First-principles data

Crystal	Symmetry	Method	V/N [Å³ per atom]	lab value
Ta2TeS3	Imm2	r2SCAN+rVV10	21.6	-
Na$_8$Tl$_7$Ni$_8$InF$_{48}$	P312, #149	HSE06 hybrid DFT	14.2	-
VBe$_{16}$Ge$_{15}$As$_{32}$	P$\bar{4}$, #81	r2SCANh	19.8	-
Ta2VOs	Fm-3m	r2SCAN meta-GGA	15.7	-
YRu$_3$B$_2$	P6/mmm, #191	r2SCAN+rVV10	13.0	volume 13.13 Å³/atom (diffraction)
Al$_2$Se$_3$	Cc, #9	r2SCAN meta-GGA	25.2	volume 24.63 Å³/atom (diffraction)
UZr$_4$N$_5$	I4/m, #87	r2SCAN meta-GGA	12.5	-
alpha-Zr$_2$O(PO$_4$)$_2$	-	r2SCAN meta-GGA	13.3	Zr2O(PO4)2 (Cmce): volume 13.06 Å³/atom (diffraction)
Bi$_6$NpO$_{12}$	R$\bar{3}$, #148	r2SCAN meta-GGA	16.3	-
ZrIn$_{31}$Sn$_{16}$S$_{16}$	P2, #3	r2SCAN+rVV10	30.4	-
monoclinic RbTaO3	C2/m	r2SCAN meta-GGA	16.7	volume 16.53 Å³/atom (diffraction)
KAg$_2$AsSe$_4$	I222, #23	r2SCAN+rVV10	26.2	-
MnSiO3	C2/c	HSE06 hybrid DFT	11.8	MnSiO3 (P-1): volume 11.60 Å³/atom (diffraction)
PbY$_2$Te$_4$	Pnma, #62	r2SCAN+rVV10	34.2	-
wurtzite-derived CdGeN$_2$	-	r2SCAN+rVV10	13.0	-
chalcopyrite AgAlTe$_2$	-	r2SCANh	30.6	volume 29.31 Å³/atom (diffraction)
CrO$_2$	Pnma, #62	r2SCAN+U	10.4	CrO2 (P42/mnm): volume 9.50 Å³/atom (diffraction)
PbTe3	P4/mmm	r2SCAN+rVV10	33.1	-
ordered Mg$_{0.4}$Cd$_{0.6}$Se	Cmc2$_1$, #36	HSE06 hybrid DFT	27.9	-
Hg$_8$Cd$_7$RhTe$_8$Se$_8$	P1, #1	r2SCAN+rVV10	31.1	-
ScS	P6$_3$/mmc, #194	DFT (PBEsol)	17.1	ScS (Fm-3m): volume 17.23 Å³/atom (diffraction)
La$_4$N$_3$S	R$\bar{3}$m, #166	HSE06 hybrid DFT	20.0	-
PdIrO$_4$	P2/m, #10	r2SCAN meta-GGA	10.7	-
MnRh$_4$	I4/m, #87	r2SCAN meta-GGA	13.7	-